At the HSE06@PBE level, a S_Se center (next to 6 Sb) in GeSb₂Se₄ [R3m] (on 1 of 16 sublattice sites) shows a theoretical widest gap in the density of states around E_F of 0.668 eV and a theoretical occupied-unoccupied gap of 0.668 eV.

According to HSE06@PBE, a Na_Li center in Li₆MgCl₈ [I4/mmm] (on 1 of 12 sublattice sites) has a theoretical widest gap in the density of states around E_F of 7.442 eV and a theoretical occupied-unoccupied gap of 7.442 eV.

According to r²SCAN, a neutral V_Ti center in TiTa₃Al₂C₂ [P3m1] (periodic cell with 32 atoms) has a density of electronic states g(E) within roughly 0.4 eV on either side of the Fermi level of 0.302 states/eV per atom.

At the r²SCAN level, a neutral Te_Sb center in GeSb₂Te₄ [R-3m] (periodic cell with 28 atoms) shows a density of electronic states g(E) within roughly 0.4 eV on either side of the Fermi level of 0.412 states/eV per atom.

At the r²SCAN level, a (11-20) slab of TaGe₂Sb [R3m] (3.7 Å thick layer) shows an electron affinity (EA) of 4.39 eV.

According to SevenNet-0 (machine-learned potential), a neutral Sn_Cd center in CdSnF₆ [R-3] (32-site supercell, all Δμ = 0 relative to the elemental phases) has a defect formation enthalpy ΔH_f of -0.23 eV.

At the r²SCAN level, Na2O [Fm-3m] shows a lattice parameter a of 5.498 Å. When it is measured, a = 5.55 Å (295 K).

According to r²SCAN, C [Fd-3m] has an average volume per atom of 5.6 Å³/atom. As measured, C (Fd-3m) has a volume of 5.67 Å³/atom (303 K, diffraction).

According to PET-OMat-S (machine-learned potential), In2S2Te [C2] has an average volume per atom of 26.4 Å³/atom.

At the RPBE level, Al3Ga3As2Sb4 [C222] (remark: doubtful) shows an electron effective mass m* of 0.08 m_0.

At the LDA level, a neutral V_N center (4-fold site) in GaB₂N₂As [Cm] (periodic cell with 36 atoms) shows a largest displacement of a host atom of 0.365 Å.

At the PBE level, a neutral V_P center in Ga₄As₃P [P-43m] (32-site supercell, all Δμ = 0 relative to the elemental phases) shows a defect formation enthalpy ΔH_f of 3.33 eV.

At the PBE+D3(BJ) level, a sheet of WSTe [R3m] (2 layers) (remark: doubtful) shows an electron affinity (EA) of 5.63 eV.

At the SevenNet-0 (machine-learned potential) level, a neutral Nᵢ center in NbMoN₂ [Pmm2] (32-site supercell, all Δμ = 0 relative to the elemental phases) (remark: doubtful: the cell, or its vacuum, may be too small for this result) shows a defect formation enthalpy ΔH_f of 1.33 eV.

According to r²SCAN, a neutral V_Se center (site 1 of 4) in Bi₇AsSe₄ [P3m1] (36-site supercell, all Δμ = 0 relative to the elemental phases) (remark: doubtful: it includes the strain energy of another functional's geometry) has a defect formation enthalpy ΔH_f of 0.34 eV.

At the PET-MAD-S 1.6 (machine-learned potential) level, a (100) slab of TiSi [Cmmm] (5.4 Å thick layer) shows a specific surface energy of 1.80 J/m^2.

According to AM05, PbGeSi₆C₆Sn₂ [Pm] has a density of electronic states g(E) within roughly 0.4 eV on either side of the Fermi level of 0.162 states/eV per atom.

At the PBE level, Ga₆PNAs₃Sb [Cm] shows a mean separation ⟨d⟩ between phosphorus and its 4 closest neighbors of 2.448 Å and a mean separation ⟨d⟩ between nitrogen and its 4 closest neighbors of 2.127 Å.

At the PBEsol level, a (100) slab of FeTeS [Pmn2₁] (9.0 Å thick layer) (remark: doubtful) shows an average nearest-neighbor distance of 2.242 Å, a slab thickness between the outermost nuclei of 7.575 Å and a shortest interatomic distance of 2.091 Å.

At the r2SCAN+SOC level, VTaC2 [P4/mmm] shows an average volume per atom of 10.2 Å³/atom.

At the r²SCAN level, a (001) film of WMo2 (about 13 Å thick ({110} on the underlying cubic axes)) shows a density of electronic states g(E) within roughly 0.2 eV on either side of the Fermi level of 0.687 states/eV per atom.

At the PBEsol level, the (11-20) surface of Al3AsSb2 [P3m1] (6.4 Å film) (remark: doubtful: the gap is so narrow that the bands may be crossed or inverted) shows a theoretical bandgap of 0.03 eV.

According to r²SCAN, a (111) slab of NiSi₂ [Fm-3m] (18.7 Å thick layer) has a density of electronic states g(E) within roughly 0.2 eV on either side of the Fermi level of 0.285 states/eV per atom.

At the PBE level, a (100) slab of GeHfO₄ [Cmmm] (13.1 Å thick layer) shows an average nearest-neighbor distance of 1.916 Å, a slab thickness between the outermost nuclei of 12.68 Å and a shortest interatomic distance of 1.792 Å.

According to LDA, a neutral Vac_O center (next to 2 Ti and 1 V) in HfTi₂VO₈ [Cmmm] (periodic cell with 24 atoms) has a total spin magnetic moment of the cell of 3.896 Bohr magnetons.

At the LDA level, a Cl_S center (next to 3 W) in WMoS₄ [P-6m2] (on 1 of 16 sublattice sites) (remark: doubtful) shows a total spin magnetic moment of the cell of 0.000 Bohr magnetons and a maximum local spin moment of 0.000 Bohr magnetons.

At the MACE-MPA-0 (machine-learned potential) level, a (100) slab of NbWCr₂N₂ [P4/nmm] (6.0 Å thick layer) shows a specific surface energy of 2.52 J/m^2.

According to PBEsol, Sn₃Ge₂Si [P3m1] has a density of electronic states g(E) within roughly 0.4 eV on either side of the Fermi level of 0.148 states/eV per atom.

At the PBEsol level, a (100) slab of CoPtGeSi [P2₁] (4.8 Å thick layer) shows a workfunction of 4.87 eV.

According to PBE, GaAlO3 [R3] has a lattice parameter a of 4.996 Å and a c of 13.64 Å.

At the PBE level, a (100) slab of NbCrN [P4/nmm] (7.6 Å thick layer) (remark: doubtful) shows an average nearest-neighbor distance of 2.019 Å, a slab thickness between the outermost nuclei of 6.250 Å and a shortest interatomic distance of 1.914 Å.

At the PET-OMat-S (machine-learned potential) level, a neutral V_N center (site 1 of 2) in Hf₄N₃ [I4/mmm] (35-atom supercell, Hf-rich conditions) shows a defect formation enthalpy ΔH_f of -0.10 eV.